Computed values

Calculations on Hg$_{3}$Zn$_{3}$Se$_{4}$Te$_{2}$ [Cm] (at 2 GPa) with DFT-PBEsol (remark: without LO-TO splitting) yield a highest phonon wavenumber at q = 0 (without LO–TO splitting) of 221 cm⁻¹.
With DFT-PBEsol, we obtain for SrLaAsS [R3m] (+5.4% shear strain between [11-20] and [0001]) (remark: without LO-TO splitting) a highest phonon wavenumber at q = 0 (without LO–TO splitting) of 219 cm⁻¹.
Calculations on NiSn [P6$_{3}$/mmc] (-1.5% uniaxial strain along [0001]) with hybrid DFT (HSE06) (remark: without LO-TO splitting) yield a highest phonon wavenumber at q = 0 (without LO–TO splitting) of 277 cm⁻¹.
With DFT (r2SCAN), we obtain for Pd4Si [Cmmm] (remark: without LO-TO splitting) a highest phonon wavenumber at q = 0 (without LO–TO splitting) of 360 cm⁻¹.
With DFT (r2SCAN), we obtain for BaNiO2 [Cmcm] (+3.6% shear strain between [001] and [010]) (remark: without LO-TO splitting) a highest phonon wavenumber at q = 0 (without LO–TO splitting) of 604 cm⁻¹.
Calculations on KLuIn$_{2}$Br$_{6}$ [R3] with PET-OMat-S (machine-learned potential) (remark: without LO-TO splitting) yield a highest phonon wavenumber at q = 0 (without LO–TO splitting) of 158 cm⁻¹.
With DFT (r2SCAN), we obtain for InPS$_{2}$Se$_{2}$ [P1] (remark: without LO-TO splitting) a highest phonon wavenumber at q = 0 (without LO–TO splitting) of 528 cm⁻¹.
With DFT (r2SCAN), we obtain for ZrTiO$_{4}$ (zirconium titanate) [C2] (+3% biaxial strain in the (001) plane) (remark: without LO-TO splitting) a highest phonon wavenumber at q = 0 (without LO–TO splitting) of 637 cm⁻¹. Experiment gives unstrained ZrTiO4 (alloy, Pbcn) a highest zone-centre phonon of 799 cm⁻¹ (Raman spectroscopy).
Calculations on La$_{6}$Te$_{4}$SO [C2/m] (at 8 GPa) with PET-MAD-S 1.6 (machine-learned potential) (remark: without LO-TO splitting) yield a highest phonon wavenumber at q = 0 (without LO–TO splitting) of 296 cm⁻¹.
With DFT (r2SCAN), we obtain for Ti$_{3}$Sn [Pm-3m] (+1% uniaxial strain along [111], other dimensions held) (remark: without LO-TO splitting) a highest phonon wavenumber at q = 0 (without LO–TO splitting) of 250 cm⁻¹.
Calculations on HgZn$_{2}$CdSSe$_{3}$ [Cm] (-1.5% biaxial strain in the (001) plane) with hybrid DFT (HSE06) (remark: without LO-TO splitting) yield a highest phonon wavenumber at q = 0 (without LO–TO splitting) of 275 cm⁻¹.
Calculations on Sr$_{2}$MgAs$_{2}$ [Cmc2$_{1}$] with DFT-PBEsol (remark: without LO-TO splitting) yield a highest phonon wavenumber at q = 0 (without LO–TO splitting) of 282 cm⁻¹.
With DFT (r2SCAN), we obtain for ScTi$_{5}$W$_{2}$Zn$_{4}$ [I4/mmm] (remark: without LO-TO splitting) a highest phonon wavenumber at q = 0 (without LO–TO splitting) of 271 cm⁻¹.
Calculations on SnSi3Ge4 [P3m1] (at 1.5 GPa) with DFT-PBEsol (remark: without LO-TO splitting) yield a highest phonon wavenumber at q = 0 (without LO–TO splitting) of 459 cm⁻¹.
Calculations on TiCu2Al [Fm-3m] with hybrid DFT (HSE06) (remark: without LO-TO splitting) yield a highest phonon wavenumber at q = 0 (without LO–TO splitting) of 290 cm⁻¹.
Calculations on La$_{3}$RuZn$_{2}$ [P4/mmm] with SevenNet-l3i5 (machine-learned potential) (remark: without LO-TO splitting) yield a highest phonon wavenumber at q = 0 (without LO–TO splitting) of 129 cm⁻¹.
Calculations on Pb$_{3}$HgS$_{2}$Te$_{2}$ [P3m1] with DFT (LDA) (remark: without LO-TO splitting) yield a highest phonon wavenumber at q = 0 (without LO–TO splitting) of 230 cm⁻¹.
With DFT-PBEsol, we obtain for Be3Cd3Se2Te4 [P3m1] (remark: without LO-TO splitting) a highest phonon wavenumber at q = 0 (without LO–TO splitting) of 520 cm⁻¹.
With hybrid DFT (HSE06), we obtain for Ni$_{5}$SiAs [P4/mmm] (+1% uniaxial strain along [001]) (remark: without LO-TO splitting) a highest phonon wavenumber at q = 0 (without LO–TO splitting) of 324 cm⁻¹.
Calculations on MgPb$_{2}$SnS$_{4}$ [P2/m] (+2.4% uniaxial strain along [100], other dimensions held) with DFT-PBEsol (remark: without LO-TO splitting) yield a highest phonon wavenumber at q = 0 (without LO–TO splitting) of 239 cm⁻¹.
With WC, we obtain for CaCdSn [P6$_{3}$mc] (on the lattice of SrCdSn) (remark: without LO-TO splitting) a highest phonon wavenumber at q = 0 (without LO–TO splitting) of 180 cm⁻¹.
With DFT (r2SCAN), we obtain for InSn [P4/mmm] (at 4 GPa) (remark: without LO-TO splitting) a highest phonon wavenumber at q = 0 (without LO–TO splitting) of 106 cm⁻¹.
Calculations on Au$_{2}$AgZn [P4/mmm] with DFT-PBEsol (remark: without LO-TO splitting) yield a highest phonon wavenumber at q = 0 (without LO–TO splitting) of 179 cm⁻¹.
With DFT (r2SCAN), we obtain for Mo$_{2}$RhCo [Pmmm] (+3.6% uniaxial strain along [001], other dimensions held) (remark: without LO-TO splitting) a highest phonon wavenumber at q = 0 (without LO–TO splitting) of 203 cm⁻¹.